In experiments on CdAl2O4 (Fd-3m), the formation enthalpy is -1917 kJ/mol (298 K, Kubaschewski's thermochemical tables). Within MACE-MPA-0 (machine-learned potential), spinel cadmium aluminate in Fd-3m is found to have a formation enthalpy of -2.58 eV/atom.
Within DFT (r2SCAN), Li2SbTe in Amm2 is found to have a formation enthalpy of -0.50 eV/atom.
Within PET-OMAD-S (machine-learned potential), Ru4Hf3Si in Im-3m is found to have a formation enthalpy of -0.75 eV/atom.
Ge3Te4 in R-3m was studied in hybrid DFT (HSE06) (remark: doubtful: it includes the strain energy of another functional's geometry), where its formation enthalpy equals 0.00 eV/atom.
Within DFT (PBEsol), Sr2GeSiN4 in I-4 is found to have a formation enthalpy of -0.99 eV/atom.
Experiment gives MgMoO4 (C2/m) a formation enthalpy of -1400 kJ/mol (298 K, Kubaschewski's thermochemical tables). MgMoO4 (magnesium molybdate) in Cmcm was studied in DFT (r2SCAN), where its formation enthalpy equals -2.53 eV/atom.
Within hybrid DFT (HSE06), Na2Li2CaP2 in R-3m is found to have a formation enthalpy of -0.76 eV/atom.
Within DFT (PBEsol), TiCu2Sn in I4/mmm is found to have a formation enthalpy of -0.10 eV/atom.